First-principles data

RPBE gives ordered In0.5Ga0.5Se0.5Te0.5 [#123] a DOS near EF (about ±0.2 eV) of 0.363 states/eV per atom and a Fermi velocity averaged over the Fermi surface of 8.577 10⁵ m/s. r2SCAN gives YScGaN3 [#156] a ΘD (elastic) of 541.7 K. PBEsol gives MoSnSi [#153] (-1% biaxial strain parallel to (0001)) an out-of-plane strain normal to (0001) of 0.656 %. PBE predicts that Mg2SiO4 [#186] has an atomic volume of 11.0 Å^3/atom. Experiment gives Mg2SiO4 (Pnma) a volume of 10.36 Å³/atom (295 K, diffraction). PBE gives Mn3Co3S8 [R-3m] (+2.4% biaxial strain in the (0001) plane, other dimensions held) a DOS near EF (about ±0.4 eV) of 0.583 states/eV per atom, a spin polarization around the Fermi energy of 29.35 %, a max. atomic spin moment ms of 3.110 Bohr magnetons and an average in-plane stress (σxx + σyy)/2 (tensile > 0) of 3.638 GPa. HSE06 gives half-Heusler YNiBi a computed min. direct gap of 1.446 eV. PET-OMat-S (machine-learned potential) predicts that Ga6InN7 [#166] has a formation energy of 0.03 eV/atom. PBE gives CuCr4VS8 [#216] (+3% biaxial strain parallel to (001)) (remark: not the ground state) an atomic volume of 18.1 Å^3/atom. WC predicts that HfVO4 [#166] has a computed band gap Eg of 0.00 eV. GFN1-xTB (tight binding) gives Ge5Si [#44] (-0.5% biaxial strain parallel to (001)) a computed min. direct gap of 0.506 eV. WC gives PtNiCu3 [#160] a DOS near EF (about ±0.2 eV) of 0.757 states/eV per atom, a spin polarization around the Fermi energy of -42.32 % and a max. atomic spin moment ms of 0.423 Bohr magnetons. PBE+D3(BJ) predicts that Hf2ZrS6 [#148] (-1% biaxial strain parallel to (0001)) has an atomic volume of 21.3 Å^3/atom. PBEsol gives CrNbN2 [#166] (15 GPa) a DOS near EF (about ±0.2 eV) of 0.474 states/eV per atom, a Fermi velocity averaged over the Fermi surface of 5.272 10⁵ m/s, a spin polarization around the Fermi energy of -5.98 % and a max. atomic spin moment ms of 1.619 Bohr magnetons. PBE predicts that ordered Ge0.9Si0.1 [#119] (remark: without LO-TO splitting) has a highest phonon wavenumber at q = 0 (without LO–TO splitting) of 373 cm^-1. LDA gives KHgAs3O6 [#146] (remark: doubtful) a conduction-band effective mass of 0.73 m₀. LDA predicts that TiVS2Te2 [#156] (fixed MoVS2Te2 cell) has a DOS near EF (about ±0.2 eV) of 0.874 states/eV per atom, a spin polarization around the Fermi energy of -10.54 % and a max. atomic spin moment ms of 0.242 Bohr magnetons. r2SCAN gives YSc2AlN4 [#139] a conduction-band effective mass of 0.30 m₀. PBE predicts that In4Al3P3As4 [#160] (-1% biaxial strain parallel to (0001)) has a computed min. direct gap of 0.266 eV. SevenNet-0 (machine-learned potential) predicts that NiAs-type NiSe (remark: doubtful: it includes the strain energy of another functional's geometry) has an energy per atom referenced to the P4/nmm structure of -6.08 meV per atom. PBE predicts that TiRu [#221] (fixed ZrRu cell) has a bulk modulus B of 87 GPa. r2SCAN gives TlAsF6 [#148] (fixed KAsF6 cell) a harmonic mean of the directional hole effective masses of 3.760 m₀. PBEsol gives MgZnSn4O10 [Amm2] (-2% biaxial strain in the (001) plane) an atomic volume of 12.8 Å^3/atom. r2SCAN gives SrPbTi2O6 [#123] (+2% biaxial strain in (001), no Poisson relaxation) a mean nearest-neighbour distance of 2.142 Å, a min. Sr–1NN distance of 2.776 Å and a longest Sr–X distance (X = first-shell neighbor) of 2.827 Å. CHGNet 0.3.0 (machine-learned potential) gives MnFe4 [#139] (+1% biaxial strain parallel to (001)) (remark: doubtful: it relaxed to a cell whose proportions differ from the given one's by over 8%) a strain energy per atom of 0.335 meV per atom and an average in-plane stress (σxx + σyy)/2 (tensile > 0) of 0.648 GPa.